First-principles data

With PET-OMAD-S (machine-learned potential), we obtain for cubic Cu5Lu ((001)-plane biaxial strain: -1%) a volume per atom of 13.5 Å³ per atom. Calculations on Co2PtPd in Cmmm (+2% uniaxial strain along [001]) with PET-OMat-S (machine-learned potential) yield a volume per atom of 13.5 Å³ per atom. With rev-vdW-DF2, we obtain for SrBr2 in P42/mnm a volume per atom of 38.8 Å³ per atom. In experiments on SrBr2 (P4/n), the volume is 32.08 Å³/atom (diffraction). Calculations on TlTi3C in #221 with rSCAN yield a volume per atom of 15.2 Å³ per atom. With Stillinger-Weber (force field), we obtain for ZnHgTe2 in #156 a volume per atom of 30.9 Å³ per atom. Calculations on cesium hexabromoselenate in #225 with PBEsol yield a volume per atom of 33.8 Å³ per atom. Calculations on SnSi4C5 in P3m1 with GFN1-xTB (tight binding) yield a volume per atom of 11.7 Å³ per atom. With PET-OMAD-S (machine-learned potential), we obtain for GaInPSb in #156 a volume per atom of 26.9 Å³ per atom.